Q: What does our DFT code (PBEsol) give for WS2: monolayer WS2 with 4 O added and 1 S removed, structure ff47da?
A: The energy from the start is -0.84 eV.

Q: What does r2SCAN give for PbThLaAs in P4/nmm, tetragonal?
A: The formation energy is -1.15 eV per atom.

Q: What does r2SCAN give for ThAl2Si2 in P4/mmm?
A: The density is 6.13 g/cm³, the energy above competing phases is 22 meV/atom, the cohesive energy is 4.85 eV/atom and the states at Fermi level is 0.54 per eV per atom.

Task: estimate the DFT code (PBE-D4) result for [Cd(ZrF6)(pyrazine)2]_n.
Answer: free diameter at the neck 4.30 Å, binding of CO2 46.2 kJ/mol and binding of C2H2 48.2 kJ/mol

Task: estimate the r2SCAN result for ScOCl in R-3m, rhombohedral.
Answer: electronic permittivity by r2SCAN 3.71

Task: estimate the HSE06 defect energies in mass action result for aluminum-doped 4H-SiC with a doping concentration of 10^17.5 cm⁻³, annealed at 1200 °C after growth at 1200 °C, an anion share of 1 and a hydrogen pressure of 10^−1 bar (remark: hydrogen from H2 or its compound with the anion, whichever gives it the lower chemical potential; an upper limit).
Answer: log10 of the compensating charge per cm³ 12

Task: estimate the the learned potential PET-MAD (on structures that it relaxed and DFT didn't) result for CsCl-type CsH in Pm-3m (ion: H, by: vacancy).
Answer: migration barrier for H by vacancies, by a learned potential 0.35 eV and migration barrier for H by vacancies in all three directions, by a learned potential 0.35 eV

Q: What does VASP (HSE06 single points, Freysoldt) give for Ti–V_O–Sr complex (threefold O site) in HfO2 at Δμ(O) = −3 eV?
A: The depth of the first electron is 2.09 eV, the correlation energy U is 0.988 eV and the binding energy is 2.96 eV.

Q: What does r2SCAN give for BeDySi in P6_3/mmc, hexagonal?
A: The volume is 17.4 Å³ per atom.

Task: estimate the rev-vdW-DF2 result for BiAc2I2 in R-3m, rhombohedral.
Answer: volume 43.1 Å³ per atom

Task: estimate the r2SCAN result for FeNi2Se4 in C2/m, monoclinic.
Answer: density 6.50 g/cm³, energy above competing phases 44 meV/atom, cohesive energy 3.78 eV/atom and states at Fermi level 0.44 per eV per atom

Q: What does learned potential, on a structure that it relaxed and DFT didn't give for the (021) facet of TiP4 in C2/c, monoclinic?
A: The adsorption energy of H by a learned potential, which relaxed the structure is -0.35 eV, the adsorption energy of OH by a learned potential, which relaxed the structure is -1.13 eV and the adsorption energy of H less that of OH by a learned potential, which relaxed the structure is 0.78 eV.

Task: estimate the r2SCAN result for Sn4AuNi2 in R-3m, rhombohedral.
Answer: net magnetic moment 0.00 μB per atom

Task: estimate the HSE06, with the vacuum from r2SCAN+rVV10 result for the (001) facet of LiCsO in P4/nmm, tetragonal.
Answer: ionisation energy by HSE06 2.00 eV and electron affinity by HSE06 at the most stable face -1.99 eV

Q: What does r2SCAN+rVV10 give for the (010) facet of TlLi2Cl3 in Immm, orthorhombic?
A: The surface energy is 0.25 J/m².

Q: What does PBE give for MnP-type WP in Pnma, orthorhombic?
A: The calculated band gap is 0.00 eV.
When it is measured, the band gap is 0 eV (B31, a metal, no gap).

Task: estimate the r2SCAN+rVV10 result for RhHf in Pm-3m, cubic (spin-unpolarized).
Answer: formation energy -0.88 eV per atom
In the lab, RhHf (Pm-3m) shows a formation enthalpy of -192 kJ/mol (give or take 0.023).

Q: What does VASP (rev-vdW-DF2) give for SiO2-STF at T = 310 K and P = 0.7 bar (single-component Xe)?
A: The heat of adsorption is 26.5 kJ/mol and the barrier through the crystal is 1.42 RT.

Q: What does PET-MAD give for the (11-21) facet of SnIrZr in P-62m, hexagonal?
A: The transition-state energy for splitting N2 by a learned potential, which relaxed the structures is 0.30 eV, the adsorption energy of whole N2 by a learned potential, which relaxed the structures is -0.99 eV and the energy of N2's fragments side by side by a learned potential, which relaxed the structures is -1.27 eV.

Task: estimate the r2SCAN+rVV10 result for the (0001) facet of CuBiTe2 in P3m1, trigonal.
Answer: surface energy 0.26 J/m²

Task: estimate the r2SCAN result for BaKAs in F-43m, cubic.
Answer: volume 39.6 Å³ per atom

Task: estimate the PBE result for the (013) facet of MoPt2-type Pt2V in Immm, orthorhombic.
Answer: work function 5.06 eV

Q: What does HSE06+D3 give for K2LiBi in P63/mmc?
A: The volume is 32.5 Å³ per atom.

Q: What does PBE give for Ti2CsS4 in R-3m, rhombohedral?
A: The density is 3.35 g/cm³, the energy above competing phases is -34 meV/atom, the cohesive energy is 4.80 eV/atom and the states at Fermi level is 0.50 per eV per atom.

Task: estimate the r2SCAN result for BiLiO3 in R3c, rhombohedral.
Answer: volume 11.6 Å³ per atom

Task: estimate the r2SCAN+rVV10 result for LaNaPo2 in R-3m, rhombohedral.
Answer: volume 36.3 Å³ per atom

Task: estimate the VASP (PBE) result for Al3Ga32In1N36 containing the Mg–P defect complex.
Answer: level above the valence edge 0.6370 eV, DLTS peak temperature 304 K, luminescence energy 2.49 eV and radiative electron capture coefficient 1.20 10⁻¹³ cm³/s

Task: estimate the r2SCAN+rVV10 result for ZrBr in R-3m.
Answer: formation energy -1.18 eV per atom

Task: estimate the r2SCAN+rVV10 result for rhombohedral GeTe.
Answer: density 6.12 g/cm³, energy above competing phases 24 meV/atom and cohesive energy 3.33 eV/atom
Experiment gives GeTe (R3m) a density of 6.2 g/cm³ (rhombohedral, low-temperature, experimental density) and a cohesive energy of 589 kJ/mol (heats of formation).

Q: What does r2SCAN+rVV10 give for chalcopyrite ZnSiAs2 in I-42d?
A: The volume is 21.2 Å³ per atom.

Q: What does r2SCAN give for Al3USi in P2/m, monoclinic?
A: The net magnetic moment is 0.00 μB per atom.

Task: estimate the r2SCAN result for the (110) facet of cubic PbF2.
Answer: surface energy 0.29 J/m²